First-principles data

Within HSEsol, 6H-B phase of Ba3NiSb2O9 is found to have a calculated band gap of 2.6 eV.
Experiment gives Os1 Te2 (Pa-3) a = 6.397 Å (pyrite). Os1 Te2 (Pa-3, cubic) was studied in vdW-DF-cx, where its unit-cell edge length a equals 6.415 angstrom.
Within r2SCAN0, kieserite-type FeSO4·H2O is found to have a Fe spin moment of 3.50 μB.
Within r²SCAN, Ni3 S4 (Fd-3m, cubic) is found to have a Ni spin moment of 0.47 μB.
Within MS2, Ba2 Cu1 O6 Te1 (C2/m, monoclinic) (remark: in its own antiferromagnetic order) is found to have a total magnetic moment per atom of 0.0 μB/atom.
Experimentally, CuBr (F-43m) has a formation enthalpy of -25 kcal/mol, or -0.542 eV/atom (298 K). Within BLYP, γ-CuBr is found to have a heat of formation of -0.3 eV atom⁻¹.
K1 O8 W2 Yb1 (C2/c, monoclinic) was studied in r²SCAN, where its calculated band gap equals 1.0 eV.
Within r²SCAN, Ba1 O11 V6 (P63/mmc, hexagonal) is found to have a V spin moment of 1.37 μB.
When CaSnSiO5 (C2/c) is measured, a = 6.668 Å (X-ray diffraction, on the paper's own axes). CaSnSiO5 (C2/c) was studied in optB88-vdW, where its unit-cell edge length a equals 6.715 angstrom, its b-axis length equals 8.973 angstrom, its lattice parameter c equals 7.185 angstrom and its angle β between lattice vectors a and c equals 113.34 deg.
Within GGA-PBEsol, As1 K1 Se2 (Cc, monoclinic) is found to have a unit-cell edge length a of 7.741 angstrom, a b-axis length of 10.571 angstrom, a lattice parameter c of 12.571 angstrom and an angle β between lattice vectors a and c of 107.68 deg.
In experiments on ZnSnAs2 (I-42d), the formation enthalpy is -58.6 kJ/mol. chalcopyrite ZnSnAs2 was studied in PBE0, where its heat of formation equals -0.3 eV atom⁻¹.
Within GGA-PBEsol, Cu1 Ge1 La3 Se7 (P63, hexagonal) is found to have a heat of formation of -1.4 eV atom⁻¹.
Within HSEsol, Cs2 F6 Hf1 (P-3m1, trigonal) is found to have a calculated E_g (direct) of 9.53 eV.
matlockite-type BaClF (P4/nmm) was studied in HSEsol, where its heat of formation equals -3.5 eV atom⁻¹.
Measurements on GeO2 (P42/mnm) find a formation enthalpy of -580.1 kJ/mol (298.15 K). argutite (GeO2) was studied in MS2, where its heat of formation equals -1.8 eV atom⁻¹.
When Cr1 F2 (P21/c) is measured, the volume is 12.96 Å³/atom (diffraction). Cr1 F2 (P21/c, monoclinic) was studied in optB86b-vdW, where its average volume per atom equals 13 Å³/atom.
alunite (KAl3(SO4)2(OH)6) was studied in SCAN, Reuss's bound, as under hydrostatic pressure, where its K_0 equals 62 GPa.
Within GGA-PBEsol, rutile-type RuO2 is found to have a Ru spin moment of 0.00 μB.
Within rev-vdW-DF2, Ru2MnGe (Fm-3m) (remark: in its own antiferromagnetic order) is found to have a total magnetic moment per atom of 0.0 μB/atom.
Within PBE0, Rb2CuVS4 (Fddd) is found to have a calculated E_g (direct) of 3.35 eV.
YbIn3 (Pm-3m) was studied in optB86b-vdW, where its longitudinal wave velocity v_l equals 3.17 km s⁻¹, its v_T equals 1.84 km s⁻¹ and its Θ_D equals 209 K.
In experiments on NaBr (Fm-3m), the band gap is 7.5 eV (NaCl structure, approximate value). Within HSE06+D3, rock salt NaBr is found to have a calculated band gap of 5.6 eV.
B1 Br3 O7 Pb7 (C2/c, monoclinic) was studied in PBE0, where its calculated band gap equals 3.6 eV.
As measured, Na2CdGe2S6 (Cc) has a volume of 23.99 Å³/atom (296 K, diffraction). Within HSE, Na2CdGe2S6 (Cc) is found to have an average volume per atom of 25 Å³/atom.